Crystal, Space group, Case, Theory, Remark, Result, lab value
CoAl4, "I4/m, tetragonal", -, GGA-PBEsol, -, "resistivity times mean free path, ρλ (along c) 8.543 10⁻¹⁶ Ω m²", -
cubic diamond (carbon), -, under biaxial strain of +0.8% in the (001) plane, GGA-PBEsol, -, density 3.498 g/cm³; mean distance to the nearest neighbour 1.547 Å; shortest distance from C to its first shell of neighbours 1.547 Å; longest distance from C to its first shell of neighbours 1.547 Å; strain normal to the (001) plane -0.211 %, "unstrained C (diamond, Fd-3m): density = 3.52 g/cm³ (CVD)"
rock-salt SnTe, Fm-3m, -, GGA-PBE, -, longitudinal speed of sound in a polycrystal 3.285 km/s; transverse speed of sound in a polycrystal 1.880 km/s; elastic Debye temperature 194.4 K, "longitudinal speed of sound = 3.23 km/s (298 K), transverse speed of sound = 1.75 km/s (ultrasonic pulse echo), Debye temperature = 132 K (cubic)"
Zn2SeO, "P-4m2, tetragonal", -, GGA-PBEsol, doubtful, density of states within about 0.4 eV of the Fermi level 0.037 states/eV per atom, -
CsRbF2, "P4/mmm, tetragonal", -, PET-OMAD-S (machine-learned potential), -, shear modulus (Hill average) 12.66 GPa; Young's modulus (Hill average) 32.73 GPa; highest zone-centre vibration of the computed cell 174.2 cm⁻¹; energy of mixing from CsF and RbF in the Fm-3m structure 12.66 meV/atom; Poisson's ratio (Hill average) 0.293; longitudinal speed of sound in a polycrystal 3.145 km/s, -
BeZnSe2, R3m, "+1.5% biaxial strain in the (0001) plane, other dimensions held", GGA-PBEsol, -, mean distance to the nearest neighbour 2.295 Å; shortest distance from Be to its first shell of neighbours 2.220 Å; longest distance from Be to its first shell of neighbours 2.328 Å, -
β-CoGa, -, -, r²SCAN, -, volume 11.5 Å³/atom, volume = 11.98 Å³/atom (diffraction)
Al2AsP, P-4m2, -, PET-OMAD-S (machine-learned potential), -, shear modulus (Hill average) 38.55 GPa; Young's modulus (Hill average) 98.92 GPa; highest zone-centre vibration of the computed cell 409.0 cm⁻¹; energy of mixing from AlAs and AlP in the F-43m structure 5.138 meV/atom; Poisson's ratio (Hill average) 0.283; longitudinal speed of sound in a polycrystal 6.442 km/s, -
NaH, Fm-3m, -, AM05, -, electron effective mass 0.47 m_e, -
InGaN2, "R3m, rhombohedral", -, PET-OMAD-S (machine-learned potential), -, volume 13.4 Å³/atom, -
rock-salt potassium bromide, -, -, LDA, -, bulk modulus 20 GPa, "bulk modulus = 15.2 GPa (NaCl type, mean cation polyhedral modulus, equals crystal's by symmetry)"
Li4SO, P4/mmm, -, r²SCAN, doubtful: it includes the strain energy of another functional's geometry, energy of mixing from Li2O and Li2S in the Fm-3m structure 135.9 meV/atom, -
rock-salt scandium mononitride, "Fm-3m, cubic", -, PET-OMAD-S (machine-learned potential), -, bulk modulus 194 GPa, "bulk modulus = 221 GPa (powder, synchrotron XRD in a diamond anvil cell to 53.9 GPa)"
TiWRhCu, "P4mm, tetragonal", -, GGA-PBEsol, -, volume 14.1 Å³/atom, -
InAl2N3, "P-3m1, trigonal", lattice parameters set to GaAl2N3 values, GGA-PBE, -, computed band gap 3.41 eV, -
TiMoSi, "I4_1md, tetragonal", -, GGA-PBEsol, -, density 6.026 g/cm³; mean distance to the nearest neighbour 2.432 Å; lattice constant a 4.914 Å; lattice constant c 7.847 Å; mean distance from the Si site to its 6 nearest neighbours 2.488 Å, -